Simulation summary

GeSnS₃Se in No. 156, -3% biaxial strain in the (0001) plane by r2SCAN+rVV10 -> volume 21.3 Å³/atom
Bi₂La in No. 64, +1% biaxial strain in the (010) plane by PET-OMat-S (machine-learned potential) -> volume 34.1 Å³/atom
Si3C in R3m, -3% uniaxial strain along [1-100] by MACE-MPA-0 (machine-learned potential) -> volume 14.4 Å³/atom
Ti₂SrPbO₆ in No. 99 by SevenNet-l3i5 (machine-learned potential) -> volume 12.6 Å³/atom
ZnNiLa₂S₆ in No. 148, at 1 GPa by DFT-PBE -> volume 19.8 Å³/atom
Co₃Nb₃GeSi₂ in No. 174 by DFT-PBEsol -> volume 13.4 Å³/atom
AlGaN₂ in No. 156 by MACE-MPA-0 (machine-learned potential) -> volume 11.2 Å³/atom
ZnC₂Se₂ in No. 7, at 6 GPa by LDA+U -> volume 13.3 Å³/atom
TiZrPb₂O₆ in No. 123 by SevenNet-l3i5 (machine-learned potential) -> volume 13.8 Å³/atom
purple plague (AuAl₂) by DFT-PBEsol -> volume 18.1 Å³/atom; vs experiment: volume = 18.00 Å³/atom (diffraction)
TaHfC₂ in No. 123, at 20 GPa by DFT-PBE -> volume 11.1 Å³/atom
ScIn₃O₆ in No. 148, R-3 order with 12% unlike pairs by MACE-MPA-0 (machine-learned potential) -> volume 12.9 Å³/atom
In₂BAs₃ in No. 156, -0.5% uniaxial strain along [0001] by MACE-MPA-0 (machine-learned potential) -> volume 24.5 Å³/atom
Al₂PtRh in No. 123 by DFT-PBEsol -> volume 13.9 Å³/atom
fcc Mo by EAM (force field) -> volume 17.5 Å³/atom; vs experiment: Mo (Im-3m): volume = 15.59 Å³/atom (diffraction)
Ga₂AsSb in No. 156 by SevenNet-l3i5 (machine-learned potential) -> volume 26.7 Å³/atom
Zn₇MgS₆Se₂ in No. 156, +1.5% biaxial strain in the (0001) plane by DFT-PBEsol -> volume 20.8 Å³/atom
m-ZrO₂ by DFT-PBEsol (remark: doubtful) -> volume 11.6 Å³/atom; vs experiment: volume = 11.73 Å³/atom (298 K, diffraction)
tetragonal BaO2 in I4/mmm by DFT-r2SCAN -> volume 16.6 Å³/atom; vs experiment: volume = 16.52 Å³/atom (diffraction)
VMoS₃Te in No. 156 by PBE+D3(BJ) -> volume 18.3 Å³/atom
Mn₄Na₄PAs₃ in No. 25, spins alternating (100) planes by DFT-PBEsol -> volume 18.5 Å³/atom
CoRhRuTa in No. 47, at 7.5 GPa by DFT-PBE -> volume 13.5 Å³/atom
rutile TiO₂ by CHGNet 0.3.0 (machine-learned potential) -> volume 10.7 Å³/atom; vs experiment: volume = 10.39 Å³/atom (diffraction)
Zn₂SeTe in No. 160, at 3 GPa by Stillinger-Weber (force field) -> volume 24.8 Å³/atom